We ran r²SCAN on the (110) surface of SrAgO2 (C2/m) (14.3 Å film) and found that its calculated band gap is 0.00 eV. We ran PET-OMat-S (machine-learned potential) on Pt3Rh2 (I4/mmm) and found that its formation energy is -0.02 eV per atom. We ran HSE on InScTe3 (Cmc2_1) and found that its mean electron effective mass is 0.44 electron masses. We ran MACE-MPA-0 (machine-learned potential) on a neutral vacant yttrium site (site 2 of 3) in Sc3Y5As8 (R-3m) (32-atom host supercell, chemical potentials taken from the elemental phases) and found that its formation energy is 5.53 eV. Experiment gives Pd3Ta (I4/mmm) a formation enthalpy of -144.4 kJ/mol (direct synthesis calorimetry at 1473 K). We ran r2SCAN+SOC on Pd3Ta (P2_1/m) (remark: doubtful: it includes the strain energy of another functional's geometry) and found that its formation energy is -0.48 eV per atom. We ran vdW-DF3-opt1 on a Zn2SrK2S4(010) slab (C2/m) (8.0 Å thick) and found that its electron affinity is 3.08 eV. We ran HSE on MoSi2-type AlAu2 (I4/mmm) and found that its density of states within about 0.4 eV of the Fermi level is 0.195 states/eV per atom. We ran PET-OMat-S (machine-learned potential) on Li6P2Te3Se5 (P1) and found that its formation energy is -0.67 eV per atom.